GGA-PBE gives Mn3Co3Pt2 [P4mm] (-2% biaxial strain parallel to (001)) (remark: not the ground state) a net moment of 2.06 μB/atom. LAK gives FeCo2NiB2 [Cm] a net moment of 0.95 μB/atom. GGA-PBE predicts that MnTe (manganese(II) telluride) [Fm-3m] (remark: not the ground state) has a net moment of 2.15 μB/atom. GGA-PBE gives CaNi4S8 [R-3m] (remark: not the ground state) a net moment of 0.13 μB/atom. r²SCAN gives Heusler Ru2FeSn a net moment of 1.10 μB/atom. As measured, it has a saturation moment per atom of 0.825 μB (Heusler, 77 K, in a field of 7 kOe). r²SCAN gives LaCoAsO [P4/nmm] (at 4 gigapascals) a net moment of 0.14 μB/atom. Experimentally, LaCoAsO (P4/nmm) at ambient pressure has a saturation moment per atom of 0.0875 μB (polycrystal, SQUID magnetisation extrapolated to 0 K). LAK predicts that Cu3Au-type Ni3Pt has a net moment of 0.77 μB/atom. When it is measured, the saturation moment per atom is 0.415 μB (Cu3Au type, 0 K, ordered state). r²SCAN predicts that Fe3CoNi8 [P2/m] (+1.5% biaxial strain parallel to (010)) has a net moment of 1.36 μB/atom. r²SCAN gives Mn2CoPtNi4 [Pmm2] a net moment of 1.50 μB/atom. r²SCAN predicts that Ta3V4ReO20 [Pm] has a net moment of 0.07 μB/atom. r²SCAN gives Ni3ZnMn4O12 [R-3] a net moment of 0.30 μB/atom. GGA-PBE gives fcc iron (remark: not the ground state) a net moment of 1.04 μB/atom. Measurements on Fe (fcc, Fm-3m) find a saturation moment per atom of 2.5 μB (film, metastable fcc, epitaxial, high-spin, lattice constant 3.65 A). PBE+U predicts that EuNi2Ge4 [Fddd] has a net moment of 1.01 μB/atom. GGA-PBE gives Mn4SiGe3 [R3] (-1.5% biaxial strain in the (11-20) plane) a net moment of 0.91 μB/atom. r²SCAN gives hexagonal DyH3O3 a net moment of 0.71 μB/atom. Measurements on it find a net moment of 1.37 μB/atom (along c, by magnetisation measurements, on a single crystal). SCAN predicts that PtMn3 [Pm-3m] (remark: not the ground state) has a net moment of 2.42 μB/atom. DFT-LDA predicts that Fe5Si3 [P6_3/mcm] (-2.4% biaxial strain parallel to (0001)) has a net moment of 0.89 μB/atom. In the lab, unstrained Fe5Si3 (D8_8 (Mn5Si3 type), P63/mcm) shows a saturation moment per atom of 0.606 μB (0 K). PBE+U gives Li2CdMn3O8 [R-3m] (+3% biaxial strain parallel to (11-20)) a net moment of 0.64 μB/atom. GGA-PBE gives Hf2Nb2CrC5 [R3m] a net moment of 0.17 μB/atom. rSCAN predicts that IrCoAl2 [P4/mmm] (uniaxial strain ε = +1% along [110]) has a net moment of 0.08 μB/atom. revPBE gives ReVS2Se2 [P-6m2] a net moment of 0.11 μB/atom. GGA-PBEsol gives Fe2PtNi [Cmmm] a net moment of 1.59 μB/atom. DFT-LDA gives CrMnSeTe [P3m1] (using the CrFeSeTe cell parameters) a net moment of 1.52 μB/atom. LDA+U gives Ni2HfTiO6 [R3] (+0.8% biaxial strain parallel to (0001)) a net moment of 0.40 μB/atom. GGA-PBE predicts that NiS (nickel monosulfide) [Fm-3m] (uniaxial strain ε = +3% along [111]) has a net moment of 0.00 μB/atom. GGA-PBEsol predicts that SmSbTe [P4/nmm] ([110], [001] shear strain component = +1.5%) has a net moment of 1.78 μB/atom. r²SCAN predicts that Ba4Cr3O10 [I4/mmm] has a net moment of 0.35 μB/atom. MS2 gives Fe6PtCo [P4/mmm] (+3% biaxial strain in the (110) plane, other dimensions held) a net moment of 2.37 μB/atom. MS2 predicts that MnZnC2O6 [R-3] has a net moment of 0.50 μB/atom. r2SCAN+rVV10 gives a sheet of TiVHfS6 a net moment of 0.11 μB/atom. GGA-PBE predicts that Hf6Co15Ni8 [Fm-3m] has a net moment of 0.64 μB/atom. r2SCAN+rVV10 predicts that RhCo3 [P-6m2] (at 20 GPa) has a net moment of 0.00 μB/atom.